Task: estimate the PET-OMAD-S (machine-learned potential) result for GeSn2SSe2 (P3m1).
Answer: cell volume per atom 24 Å³/atom

Q: What does PET-OMat-S (machine-learned potential) give for Sc2GaP3 (P-6m2)?
A: The cell volume per atom is 19 Å³/atom.

Task: estimate the PET-OMat-S (machine-learned potential) result for monoclinic ordered NbAs0.25P0.75 (C2) (-2.4% uniaxial strain parallel to [010]).
Answer: cell volume per atom 16 Å³/atom

Task: estimate the PBE+D3(BJ) result for orthorhombic CuAlF4 (Cmmm) (pressure: 2 GPa).
Answer: cell volume per atom 12 Å³/atom

Q: What does PBEsol give for L12 NbCo3?
A: The cell volume per atom is 11 Å³/atom.

Q: What does LDA give for hexagonal Li2AuAgSn2 (P-6m2)?
A: The cell volume per atom is 18 Å³/atom.

Q: What does MACE-MPA-0 (machine-learned potential) give for CdZn5S5Se (P3m1) (-1% biaxial strain in the (11-20) plane)?
A: The cell volume per atom is 22 Å³/atom.

Task: estimate the PET-OMat-S (machine-learned potential) result for monoclinic ordered NaTa0.5Nb0.5P2 (C2/m).
Answer: cell volume per atom 19 Å³/atom

Task: estimate the r2SCAN result for MnP-type NiSi (Pnma) (at 20 GPa).
Answer: cell volume per atom 11 Å³/atom
In experiments on NiSi (Pnma) at ambient pressure, the volume is 12.09 Å³/atom (diffraction).

Task: estimate the SevenNet-0+D3(BJ) (machine-learned potential) result for MgCd2ZnS4 (P3m1).
Answer: cell volume per atom 23 Å³/atom

Task: estimate the SevenNet-0 (machine-learned potential) result for tetragonal Ba2TiSnO6 (P4/mmm) (+1.5% uniaxial strain parallel to [100]).
Answer: cell volume per atom 14 Å³/atom

Task: estimate the PBEsol result for rhombohedral In5Sb4Bi (R3m) (+2.25% uniaxial strain parallel to [0001]).
Answer: cell volume per atom 36 Å³/atom

Task: estimate the CHGNet 0.3.0 (machine-learned potential) result for trigonal Ag2PdAl (P3m1) (pressure: 2.5 GPa).
Answer: cell volume per atom 16 Å³/atom

Task: estimate the PET-OMat-S+D3(BJ) (machine-learned potential) result for orthorhombic La2O3 (Pbcn).
Answer: cell volume per atom 17 Å³/atom
Experiment gives La2O3 (Ia-3) a volume of 18.62 Å³/atom (diffraction).

Task: estimate the r2SCAN result for In3GaTe4 (I422).
Answer: cell volume per atom 32 Å³/atom

Q: What does SevenNet-l3i5 (machine-learned potential) give for rhombohedral La2ScAlO6 (R-3)?
A: The cell volume per atom is 12 Å³/atom.